First-principles data

Hf2O9PbSr3 [P-3m1] was studied in r2SCAN meta-GGA, where its E_onset (α = 10 μm⁻¹) equals 4.352 eV, its reflectivity R(λ = 589 nm) equals 12.35 %, its index of refraction at 589 nm equals 2.084, its imaginary refractive index (589 nm) equals 0.000, its index of refraction at 193 nm equals 2.902 and its imaginary refractive index (193 nm) equals 0.789. wolframite-type MoNiO4 (+1.6% uniaxial strain along [010]) was studied in TASK, where its theoretical VBM–CBM gap equals 1.4 eV. Measurements on unstrained MoNiO4 (P2/c) find a band gap of 1.7 eV (polycrystal, 295 K, optical reflectance edge). Within vdW-DF, C2H6Cd [P21/c] (at 1 GPa) is found to have an electron band mass of 0.85 mₑ. PtS6Se2Zr3 [R-3m] was studied in r2SCAN meta-GGA, where its Debye temperature from elastic constants equals 262.7 K. N3VZr2 [Immm] was studied in r2SCAN meta-GGA, where its density of states within about 0.2 eV of the Fermi energy equals 0.342 states/eV per atom, its degree of spin polarisation around E_F equals 30.27 % and its largest single-site spin moment (m_max) equals 1.942 Bohr magnetons. Au3O6Sb [Cmmm] was studied in r2SCAN meta-GGA, where its volume equals 14 Å3/atom. Within SOGGA, Cu2Ir4TiZr [P4/mmm] (at 6 GPa) is found to have a density of states within about 0.4 eV of the Fermi energy of 0.714 states/eV per atom. Fe2Hf3Ti [Amm2] (on the lattice of Hf3TiRu2) was studied in rVV10, where its density of states within about 0.2 eV of the Fermi energy equals 1.232 states/eV per atom, its degree of spin polarisation around E_F equals -3.55 % and its largest single-site spin moment (m_max) equals 0.601 Bohr magnetons. La4ZrN5 [I4/m] was studied in r²SCAN-L, where its volume equals 17 Å3/atom. Within r2SCAN meta-GGA, CTaTi2 [Cmmm] is found to have a theoretical VBM–CBM gap of 0.0 eV. Mo5V3 [Im-3m] was studied in TM, where its ΔH_f equals -0.1 eV per atom. Within DFT (PBEsol), CsH4RbSr [Cmcm] (on the lattice of CsRbCaH4) is found to have a bulk modulus B_0 of 26 GPa. GaNTi2 MAX phase (-0.8% uniaxial strain along [1-100]) was studied in PET-MAD-S 1.6 (machine-learned potential), where its volume equals 13 Å3/atom. Within PET-OMat-S (machine-learned potential), CuOs4V5 [P4/mmm] is found to have a G_H of 93.50 GPa, an E_Hill of 248.4 GPa, an elastic tensor component C11 of 339.9 GPa, an elastic tensor component C12 of 196.4 GPa, an elastic tensor component C13 of 204.8 GPa and an elastic tensor component C33 of 288.3 GPa. Within LDA (VWN), Ti6ZnGa [Pm-3] (+4.5% biaxial strain in the (001) plane) is found to have a density of states within about 0.2 eV of the Fermi energy of 1.093 states/eV per atom. Within PBEsol0, AlAs2Ga5Sb4 [C2] is found to have a theoretical VBM–CBM gap of 1.4 eV.